DFT results

| Crystal | Symmetry | Case | observed | Method | Remark | Result |
|---|---|---|---|---|---|---|
| ZnO | R3m, No. 160 | N_O center (site 3 of 4), 25% N-doped | - | hybrid DFT (HSE06) | - | calculated energy gap between occupied and unoccupied states 0.000 eV |
| Hf3NbC2Si2 | P3m1, No. 156 | - | - | DFT (r2SCAN) | - | average volume per atom 15.0 Å3/atom |
| Cs2PbF6 | P-3m1, No. 164 | (11-20)-oriented surface, 9.6 Å slab | - | DFT (r2SCAN) | - | CBM depth below vacuum 4.49 eV |
| Ag3CuAl2 | P3m1, No. 156 | Zn_Al center (site 2 of 2), 1 out of 8 | - | hybrid DFT (HSE06) | - | ΔE_sub -0.09 eV |
| Sc2GaSn3 | - | (001) slab, film thickness ~8 Å, plane indexed on the ordered lattice, Zn replacing the outermost Sn atoms | - | hybrid DFT (HSE06) | doubtful | DOS near EF (about ±0.2 eV) 0.709 states/eV per atom |
| CoPt3Se6 | R-3, No. 148 | - | - | DFT (r2SCAN) | - | elastic tensor component C33 65.68 GPa; elastic tensor component C44 12.76 GPa; polycrystalline Poisson's ratio ν (Hill average) 0.349; longitudinal wave speed cL in a polycrystal 3.273 km/s; aggregate shear-wave velocity VS 1.575 km/s; Debye temperature from elastic constants 193.2 K |
| CsNa2H3 | Immm | - | - | hybrid DFT (HSE06) | - | calculated minimum vertical band gap 4.340 eV; directional harmonic mean hole mass ⟨1/mh*⟩⁻¹ 1.030 m_e |
| ZrP2O6F2 | P-3m1, No. 164 | two-dimensional crystal, 3-layer stack | - | rVV10 | - | calculated band-gap energy 4.14 eV |
| Sr7CaSb2As2 | Imma | far pair | - | MS-PBEl | - | DOS near EF (about ±0.4 eV) 0.456 states/eV per atom |
| PtS2 | Fd-3m, No. 227 | (001)-oriented surface, 10.0 Å slab | bulk PtS2 (P-3m1): band gap = 0.7 eV (powder, quoted from Hulliger) | HISS+SOC | - | calculated band-gap energy 1.42 eV |
| TiCo | Pnma, No. 62 | (010)-oriented surface, 12.2 Å slab | - | DFT (r2SCAN) | - | DOS near EF (about ±0.2 eV) 0.745 states/eV per atom |
| Nb5Si3 | Fmmm, No. 69 | Cr_Si center (9-fold site), 1 out of 12 | - | DFT (PBEsol) | - | ΔE_sub 3.52 eV |
| BaRuP | P4/nmm, No. 129 | - | - | DFT (r2SCAN) | - | elastic tensor component C33 38.59 GPa; elastic tensor component C44 3.74 GPa; polycrystalline Poisson's ratio ν (Hill average) 0.279 |
| MgSnP2O8 | C2/m, No. 12 | Ge_P center, 1 out of 6 | - | HSE12s | doubtful | calculated widest gap in the density of states around EF 3.131 eV |
| Sr2SnO4 | Cmce | (110) surface, 10.4 Å film | - | HISS | - | CBM depth below vacuum 2.07 eV |
| Si2C | P2/m, No. 10 | C_i× center, calculated in a cell of 24 atoms | - | DFT (r2SCAN) | - | max. displacement of host atoms 0.568 angstrom |
| Co2Se2BrCl | P-1 | - | - | SCAN+rVV10 | doubtful | directional harmonic mean hole mass ⟨1/mh*⟩⁻¹ 1.941 m_e |
| K2PdF3Br | Amm2, No. 38 | - | - | DFT (r2SCAN) | - | average volume per atom 20.1 Å3/atom |
| Gd2Au2Sn | P4/mbm | - | - | DFT (PBEsol) | - | DOS near EF (about ±0.4 eV) 0.959 states/eV per atom; spin polarisation of the electronic states near the Fermi level -49.05 %; largest local magnetic moment (spin contribution) 6.964 μB |
| Heusler ZrCu2In | - | (110)-oriented surface, 6.7 Å slab | - | vdW-DF-cx | doubtful: it includes the strain energy of another functional's geometry | E_surf 1.95 J/m^2 |
| Na2Ti6O13 | C2/m, No. 12 | V_O× center (site 2 of 7), calculated in a cell of 42 atoms | undoped Na2Ti6O13 (C2/m): band gap = 3.5 eV (powder) | DFT (PBEsol) | doubtful: the moment doesn't fit the electron count, so bands are partly filled on this k-mesh | calculated widest gap in the density of states around EF 3.013 eV; calculated energy gap between occupied and unoccupied states 0.000 eV |
| Pd6Sn2P | P31m, No. 157 | - | - | DFT (r2SCAN) | - | lattice parameter along the a axis 6.969 angstrom; cell length c 3.443 angstrom |
| ordered Mg0.75Cd0.125Zn0.125O | Cmmm, No. 65 | Sb_Mg center (site 2 of 2), 1 out of 12 | - | DFT (LDA) | doubtful: it includes the strain energy of another functional's geometry | ΔE_sub 7.00 eV |
| Ru3Ga2Al | Cmmm, No. 65 | - | - | OFR2 | doubtful: it includes the strain energy of another functional's geometry | E_form -0.41 eV atom⁻¹ |
| Au6Ag5Ge | Immm | neutral Ag-on-Au antisite (next to 6 Ag, 4 Au and 2 Ge), 36-atom cell, from the pure elements | - | PET-OMAD-S (machine-learned potential) | - | E_form 0.05 eV |
| CaIrNiP2 | I-4m2, No. 119 | (100)-oriented surface, 5.9 Å slab | - | TM | - | electron work function 3.97 eV |
| rocksalt TaC | - | Mg_Ta center, 1 out of 16 | - | optPBE-vdW | doubtful: it includes the strain energy of another functional's geometry | ΔE_sub 1.42 eV |
| SnSi2Ge3 | P-4m2, No. 115 | V_Si× center (site 1 of 2), calculated in a cell of 24 atoms | - | rMS-RPBEl | - | calculated energy gap between occupied and unoccupied states 0.000 eV |
| Ba2Au3Ga4Ge | P-4m2 | neutral Ge-on-Au antisite (4-fold site), 30-atom cell, from the pure elements | - | r2SCAN+SOC | doubtful: it includes the strain energy of another functional's geometry | E_form 0.28 eV |
| Ti2TaRu4Al | R3m | - | - | LAK | - | DOS near EF (about ±0.4 eV) 0.097 states/eV per atom |
| CsVS3 | - | (100) film, about 10 Å thick (on the ordered crystal's own axes) | - | hybrid DFT (HSE06) | - | calculated band-gap energy 0.23 eV |
| Co2NiCuAl4 | P4/mmm, No. 123 | V_Al× center, calculated in a cell of 32 atoms | - | DFT (PBEsol) | - | average outward displacement of the defect's nearest neighbors -0.030 angstrom; max. displacement of host atoms 0.180 angstrom |